Q: What does r2SCAN give for KIn(TeO3)2 (Pnma)?
A: The average volume per atom is 16.3 Å3/atom.
Measurements on it find a volume of 16.01 Å³/atom (298 K, diffraction).